Calculated properties

crystal & space group & case & functional & remark & result & expt. \\
\hline
RaCrS2 & P4/nmm & (100) surface plane, 9.2 Å thick film & optPBE-vdW & doubtful: it includes the strain energy of another functional's geometry & surface energy 0.73 J/m2 & - \\
InS & - & Sn_In center in a sheet, 1/18 substitution & optB86b-vdW & doubtful: it includes the strain energy of another functional's geometry & substitution energy E_sub 1.14 eV & - \\
orthorhombic Sb2Se3 & Pnma & - & r²SCAN+D3(BJ) & - & formation enthalpy -0.29 eV atom⁻¹ & formation enthalpy = -128 kJ/mol (at 298.15 K, by direct synthesis calorimetry) \\
TaAu5 & C2/m & (100) surface plane, 11.9 Å thick film & LDA & - & E_vac − EF 4.74 eV & - \\
La4Si2Sb & I-42d & Ni substituting for Si, 1 in 8 & HISS+SOC & - & near-Fermi-level density of states (DOS, window half-width ≈ 0.4 eV) 0.540 states/eV per atom & - \\
Sn2Ge2Si9C & Cm & - & r2SCAN & - & calculated energy band gap 0.00 eV & - \\
YSc3Si6Ge6 & Cm & - & PBEsol & - & near-Fermi-level density of states (DOS, window half-width ≈ 0.4 eV) 0.356 states/eV per atom; isotropic shear modulus μ (Hill approximation) 62.18 GPa; Hill-averaged Young's modulus 152.5 GPa; maximum zone-centre phonon frequency ω_max of the modelled cell 410.9 1/cm; mixing energy relative to Y2Si3Ge3 and Sc2Si3Ge3 in the C2/m structure 9.413 meV atom⁻¹; νH 0.227 & - \\
ordered GaP0.125As0.875 & P2 & Al_Ga center (site 3 of 4), 1/16 substitution & r2SCAN & - & substitution energy E_sub -0.35 eV & - \\